DFT results

compound & space group & case & method & result & measured \\
\hline
Cs2NaRhF6 & Fm-3m & - & HSE & unit-cell parameter a 8.801 angstrom; ρ 4.928 g/cm^3; nearest-neighbor distance averaged over all atoms 2.260 angstrom & - \\
tetragonal Mo$_{5}$TaW$_{2}$ & I4/mmm, tetragonal & - & r²SCAN & unit-cell parameter a 6.341 angstrom; unit-cell parameter c 6.337 angstrom; ρ 13.40 g/cm^3; nearest-neighbor distance averaged over all atoms 2.745 angstrom & - \\
monoclinic CuLi$_{2}$S$_{4}$Sb & Pc, monoclinic & +2% isotropic strain within the (001) plane & r²SCAN & unit-cell parameter a 6.500 angstrom; b lattice parameter 6.826 angstrom; unit-cell parameter c 10.09 angstrom; ρ 3.167 g/cm^3; nearest-neighbor distance averaged over all atoms 2.351 angstrom; shortest center-to-vertex distance in the S coordination polyhedron 2.294 angstrom & - \\
In3Ga3PSb5 & Pmm2 & -1.2% biaxial strain in the (001) plane & r²SCAN & unit-cell parameter a 5.487 angstrom; b lattice parameter 5.537 angstrom; unit-cell parameter c 9.879 angstrom; ρ 6.602 g/cm^3; nearest-neighbor distance averaged over all atoms 2.799 angstrom; shortest center-to-vertex distance in the Sb coordination polyhedron 2.611 angstrom & - \\
orthorhombic Ca$_{3}$Mg & Cmcm, orthorhombic & +1.5% strain applied along the [001] axis & r²SCAN & unit-cell parameter a 4.023 angstrom; b lattice parameter 14.14 angstrom; unit-cell parameter c 10.78 angstrom; ρ 1.565 g/cm^3; nearest-neighbor distance averaged over all atoms 3.439 angstrom; shortest center-to-vertex distance in the Ca coordination polyhedron 3.433 angstrom & - \\
triclinic ordered CuBS$_{0.5}$Se$_{1.5}$ & P1, triclinic & ordered C2 structure with 50% unlike-atom pairs & HSE & unit-cell parameter a 5.202 angstrom; b lattice parameter 5.301 angstrom; unit-cell parameter c 5.951 angstrom; ρ 5.354 g/cm^3; nearest-neighbor distance averaged over all atoms 2.077 angstrom & - \\
cubic BaBiCaO$_{6}$Sn & F$\bar{4}$3m, cubic & at a pressure of 12 GPa & r²SCAN & unit-cell parameter a 8.231 angstrom; ρ 7.160 g/cm^3; nearest-neighbor distance averaged over all atoms 2.193 angstrom; shortest center-to-vertex distance in the Ba coordination polyhedron 2.911 angstrom; maximum distance from Ba to its first-shell neighbors 2.911 angstrom; volumetric strain -6.996 % & - \\
hexagonal AgAuCs$_{6}$O$_{2}$ & P$\bar{6}$m2, hexagonal & - & HSE & unit-cell parameter a 8.218 angstrom; unit-cell parameter c 7.245 angstrom; ρ 4.445 g/cm^3; nearest-neighbor distance averaged over all atoms 3.083 angstrom & - \\
Cu4NiSi2S7 & C2 & at 6 GPa & r²SCAN & unit-cell parameter a 11.38 angstrom; b lattice parameter 5.070 angstrom; unit-cell parameter c 8.023 angstrom; ρ 4.315 g/cm^3; nearest-neighbor distance averaged over all atoms 2.149 angstrom; shortest center-to-vertex distance in the Ni coordination polyhedron 2.217 angstrom & Cu4NiSi2S7 (C2): a = 11.544, b = 5.319, c = 8.164 Å (powder X-ray diffraction, on the paper's own axes) \\
cubic barium sulphide & Pm$\bar{3}$m, cubic & at a pressure of 1.5 GPa & HSE & unit-cell parameter a 3.783 angstrom; ρ 5.194 g/cm^3; nearest-neighbor distance averaged over all atoms 3.276 angstrom; shortest center-to-vertex distance in the S coordination polyhedron 3.276 angstrom; maximum distance from S to its first-shell neighbors 3.276 angstrom; volumetric strain -2.861 % & BaS (cubic, Fm-3m) at ambient pressure: density = 4.25 g/cm³ (298 K) \\
orthorhombic IrPt$_{2}$Ru$_{3}$Sn$_{3}$Ti$_{3}$ & Imm2, orthorhombic & +0.75% strain applied along the [100] axis & r²SCAN & unit-cell parameter a 4.185 angstrom; b lattice parameter 12.39 angstrom; unit-cell parameter c 7.317 angstrom; ρ 12.12 g/cm^3; nearest-neighbor distance averaged over all atoms 2.739 angstrom; shortest center-to-vertex distance in the Ti coordination polyhedron 2.719 angstrom & - \\
monoclinic yttrium oxyorthogermanate & C2/c, monoclinic & - & r²SCAN & unit-cell parameter a 14.89 angstrom; b lattice parameter 6.838 angstrom; unit-cell parameter c 10.46 angstrom; ρ 4.851 g/cm^3; nearest-neighbor distance averaged over all atoms 1.920 angstrom; β (conventional cell) 121.9 ° & b = 6.829 Å (300 K, powder XRD, on the paper's own axes); Y2GeO5 (phase not stated): density = 4.83 g/cm³ \\